First-principles data

- trigonal Zr$_{2}$Ta$_{4}$InC$_{4}$Bi [P3m1]: r2SCAN meta-GGA volume per atom 16 Å^3/atom
- triclinic CsKNaTlF$_{6}$ [P$\bar{1}$]: HSEsol volume per atom 18 Å^3/atom
- orthorhombic YPtAl$_{2}$ [Cmcm]: r2SCAN meta-GGA volume per atom 19 Å^3/atom
- tetragonal Cs$_{2}$Ba$_{4}$CuZn$_{4}$Si$_{29}$ [I$\bar{4}$]: r2SCAN meta-GGA volume per atom 21 Å^3/atom
- orthorhombic K$_{4}$WTcSb$_{2}$F$_{24}$ [Pmmm]: r2SCAN meta-GGA volume per atom 17 Å^3/atom
- tetragonal GeSi$_{9}$ [I$\bar{4}$]: HSE06+D3 volume per atom 20 Å^3/atom
- triclinic Ag$_{8}$In$_{8}$AsTe$_{7}$S$_{7}$At [P1]: HSEsol volume per atom 28 Å^3/atom
- rhombohedral MgAl$_{10}$O$_{16}$ [R3m]: r2SCAN meta-GGA volume per atom 9 Å^3/atom
- trigonal Zr$_{2}$NTe$_{2}$ [P$\bar{3}$m1]: r2SCAN meta-GGA volume per atom 22 Å^3/atom
- Ir2As2TeSe [P21]: r2SCAN+rVV10 volume per atom 19 Å^3/atom
- rocksalt praseodymium(III) nitride: r2SCAN meta-GGA volume per atom 18 Å^3/atom; vs measured: volume = 17.07 Å³/atom (diffraction)
- HgCrMo6Si14N28 [P-6]: r2SCAN meta-GGA volume per atom 14 Å^3/atom
- Ca2C3 [I-43d]: r2SCAN meta-GGA volume per atom 15 Å^3/atom
- monoclinic HfSe$_{2}$S [P2$_{1}$/m]: r2SCAN meta-GGA volume per atom 23 Å^3/atom
- Sc4GeSe3 [I4/mmm]: r2SCAN meta-GGA volume per atom 21 Å^3/atom
- trigonal NbPdAs$_{8}$ [P$\bar{3}$1c]: r2SCAN+rVV10 volume per atom 19 Å^3/atom
- WRe3ON7H4 [Pm], no spin: r2SCAN+rVV10 volume per atom 9 Å^3/atom
- monoclinic AgTeO$_{3}$ [P2$_{1}$/m]: r2SCAN meta-GGA volume per atom 14 Å^3/atom
- rhombohedral LiMnScWO$_{6}$ [R3]: r2SCAN meta-GGA volume per atom 11 Å^3/atom
- orthorhombic Zn$_{2}$Ta$_{2}$NF$_{11}$ [Fmmm], spin-unpolarized: HSE06 hybrid DFT volume per atom 16 Å^3/atom
- hexagonal CrSi$_{2}$N$_{4}$ [P6$_{3}$/mmc]: r2SCAN+rVV10 volume per atom 10 Å^3/atom
- rhombohedral CoZr$_{4}$(AsO$_{4}$)$_{6}$ [R$\bar{3}$]: r2SCAN+U volume per atom 15 Å^3/atom
- CoThN [P42/mmc]: r2SCAN meta-GGA volume per atom 16 Å^3/atom
- tetragonal Cs$_{4}$In$_{5}$TaSe$_{12}$ [I$\bar{4}$2m]: HSE06 hybrid DFT volume per atom 38 Å^3/atom
- MgRhIr2AlGe [Pnma]: r2SCAN meta-GGA volume per atom 14 Å^3/atom
- triclinic Sr$_{8}$ZrTi$_{6}$TeO$_{24}$ [P1]: r2SCANh volume per atom 13 Å^3/atom
- monoclinic Zn$_{23}$SiS$_{24}$ [Cm]: r2SCAN meta-GGA volume per atom 20 Å^3/atom
- orthorhombic Cu$_{3}$TaSe$_{2}$S$_{2}$ [Cmm2]: r2SCAN meta-GGA volume per atom 22 Å^3/atom
- tetragonal HgZn$_{6}$BeTe$_{8}$ [P$\bar{4}$2m]: r2SCAN+rVV10 volume per atom 28 Å^3/atom
- Pb8Tb18CoI18 [P-3m1]: r2SCAN+rVV10 volume per atom 35 Å^3/atom
- monoclinic KBeSiH$_{5}$ [C2/m]: r2SCAN meta-GGA volume per atom 15 Å^3/atom
- orthorhombic Cu$_{3}$BSe$_{3}$ [Pnma]: HSE06+D3 volume per atom 18 Å^3/atom